Computed values

r2SCAN meta-GGA gives MgNb2O4 (Pnnm, No. 58) a volume of 11 Å³/atom. HSE06 (on a learned potential's structures, which DFT didn't relax again where its forces were small, with any size correction from that potential's own relaxations, and in HSE06's lattice) gives Mg11Al6Ti6O32 (R-3m, No. 166) (ion: Cu, by: interstitial, directions: 1) a migration barrier for interstitial Cu along the easiest path, by HSE06 of 2.39 eV. r2SCAN meta-GGA predicts that La3YO5Te (P3m1) has a formation energy of -3.4 eV/atom. r2SCAN meta-GGA gives HgCdZn2Ti9N8 (P3m1, No. 156) a formation energy of -1.5 eV/atom. HSEsol predicts that La2Zn2SbAsO2 (P2/m, No. 10) has a theoretical least direct gap of 1.25 eV, a theoretical band gap with spin-orbit coupling of 1.02 eV, a density of 6.56 g/cm³ and an energy above competing phases of 66 meV/atom. r2SCAN+rVV10 predicts that Li2VF6 (R-3, No. 148) has a volume of 11 Å³/atom. r2SCAN meta-GGA predicts that RbSc2Hf4B10O2 (P3m1) has a volume of 11 Å³/atom. r2SCAN meta-GGA predicts that potassium lanthanum fluoride (I4_1/amd, No. 141) has a net magnetic moment of 0.0 μB/atom. r2SCAN meta-GGA predicts that AlB3C3 (P6_322, No. 182) has a volume of 9 Å³/atom. r2SCAN+rVV10 gives CsDySeS (P6_3mc, No. 186) a formation energy of -2.1 eV/atom. r2SCAN meta-GGA predicts that the (100) surface of NaNb2O4 (Pnnm) has a surface energy of 0.5 J/m2. r2SCAN+rVV10 predicts that ZnGa2SnAs4 (I-4, No. 82) has a net magnetic moment of 0.0 μB/atom. r2SCAN meta-GGA predicts that MnCo2Ga3 (P-3m1, No. 164) has a bulk modulus of 154 GPa. r2SCAN+rVV10 gives CsHf6N8 (P-3m1) a bulk modulus of 112 GPa. r2SCAN+rVV10 predicts that LaAgTe2 (R-3m, No. 166) has a density of 4.96 g/cm³, an energy above competing phases of 246 meV/atom and a cohesive energy of 4.06 eV/atom. r2SCAN meta-GGA predicts that RhPt2Cu (Cmmm, No. 65) has a net magnetic moment of 0.0 μB/atom. r2SCAN meta-GGA gives SrSc4InON2 (Cmcm, No. 63) a volume of 17 Å³/atom. r2SCAN+rVV10 predicts that GeNb2Te4 (P2_1/c, No. 14) has a density of 6.84 g/cm³ and a cohesive energy of 4.46 eV/atom. r2SCAN+rVV10 gives CaLaTe2 (P4/mmm, No. 123) a formation energy of -1.8 eV/atom. r2SCAN+rVV10 gives Ba2ZnSi3 (P6/mmm, No. 191) a surface energy of the lowest termination of the easiest face of 0.75 J/m² and a work function of the lowest termination of the easiest face of 3.19 eV. r2SCAN meta-GGA predicts that He at an interstitial site (He_i) in skutterudite-type nickel triphosphide has a binding energy of one added He atom of -0.16 eV, a volume that one added He atom takes up of 0.8 Å³ and a change of the cell's net moment with one He atom added of 0.00 μB. r2SCAN+U+rVV10 predicts that ZnV2O6 (C2/c) has a bulk modulus of 67 GPa. In the lab, ZnV2O6 (monoclinic ambient phase, C2/m) shows a bulk modulus of 129 GPa (300 K, high-pressure synchrotron powder XRD). r2SCAN meta-GGA predicts that CaCu5V2O12 (Pn-3) has a bulk modulus of 204 GPa. r2SCAN meta-GGA gives BaSc4Ru3Sb (P4/nmm) a volume of 22 Å³/atom.